TPSS predicts that AlN (F-43m) has a V/N of 11 Å3/atom. In the lab, AlN (P63mc) shows a volume of 10.43 Å³/atom (diffraction).
GGA-PBEsol predicts that BaBeS2 (P3m1) has a V/N of 25 Å3/atom.
PET-OMAD-S (machine-learned potential) gives Pd1 Pt1 W1 (Imm2, No. 44) (-3.6% biaxial strain parallel to (001), zero out-of-plane strain) a strain energy per atom of 88.50 meV per atom and a ⟨σ$_{∥}$⟩ (tension positive) of -29.67 GPa.
SevenNet-l3i5 (machine-learned potential) gives Au3 Cu4 Ni1 Sn4 (Amm2, No. 38) a G$_{H}$ of 19.09 GPa, an E$_{VRH}$ of 53.78 GPa, a ν$_{VRH}$ of 0.408, a polycrystalline longitudinal sound velocity of 3.409 km/s, a polycrystalline transverse sound velocity of 1.341 km/s and a Debye characteristic temperature from elastic data of 172.8 K.
DFT-LDA gives 1T-HfSe$_{2}$ (uniaxially strained by -1% along [11$\bar{2}$0]) a lowest optical phonon frequency at Γ (imaginary shown as negative) of 97.70 cm^-1.
revPBE predicts that hexagonal BN (uniaxially strained by -1% along [1$\bar{1}$00]) has a calculated direct band gap of 3.644 eV. When BN (hexagonal (layered), P63/mmc) is measured, the smallest direct gap is 6.42 eV (film, 300 K, photocurrent excitation spectroscopy).
PBE+U gives EuZrS3 (Pnma) a V/N of 24 Å3/atom. Experiment gives EuZrS3 (Pnma) a volume of 22.28 Å³/atom (296 K, diffraction).
GGA-PBEsol predicts that ordered In$_{0.25}$Ga$_{0.25}$Al$_{0.5}$P (Pm, No. 6) (Pm ordering, 46% unlike pairs) has an E − E(Pm order, 62% unlike pairs) of -0.628 meV per atom.
GGA-PBEsol predicts that ordered Ge$_{0.25}$Sn$_{0.75}$O$_{2}$ (P$\bar{4}$m2, No. 115) has a CBM effective mass of 0.22 mₑ.
r²SCAN gives InTe-II (external pressure of 2 GPa) a mean density of states in a window of roughly ±0.2 eV centred on E$_{F}$ of 0.453 states/eV per atom and an average Fermi velocity of 9.991 10⁵ m/s.
HSE06@PBE gives Cl6 Te1 Tl2 (Fm$\bar{3}$m, No. 225) (+1.5% isotropic strain within the (001) plane) a calculated direct band gap of 3.357 eV.
DFT-LDA gives Re1 S1 Se1 (P6$_{3}$mc, No. 186) (external pressure of 2 GPa) a mean density of states in a window of roughly ±0.2 eV centred on E$_{F}$ of 0.722 states/eV per atom.
GGA-PBE gives Al2 N4 Sc1 Y1 (P$\bar{4}$2m, No. 111) an orientationally averaged effective hole mass (harmonic average) of 2.506 mₑ.
r²SCAN gives PbSe (Cmcm) a calculated band gap of 1.2 eV. Measurements on PbSe (phase not stated) find a band gap of 0.27 eV (300 K, at L point).
GGA-PBE predicts that C4 Fe1 Zn3 (Immm, No. 71) (external pressure of 4 GPa) has a V/N of 10 Å3/atom.
GGA-PBE gives Ga2Al2P3As (Amm2) a V/N of 22 Å3/atom.